Computed values

Q: What does DD-PBE0 on HSE06 geometries give for a pair made of substitutional N on the O site and the O vacancy in wurtzite OZn (charge +2, spin 1/2, about Cs symmetry, nucleus: O with 4 Zn at 1.94 to 1.97 Å, 3.29 Å from the atom with the most spin, mean of 2 alike)?
A: The ¹⁷O A_iso is -0.29 MHz, the anisotropic ¹⁷O hyperfine coupling constant b (A∥ = a + 2b) is -2.18 MHz, the ¹⁷O quadrupole coupling constant is 0.33 MHz and the ∫(ρ↑ − ρ↓) dV over the atom's Voronoi cell is 0.010 electrons.

Task: estimate the r2SCAN meta-GGA result for AlLi2Rh (F-43m, cubic).
Answer: lattice parameter a 5.961 angstrom
In experiments on it, a = 6.011 Å (diffraction).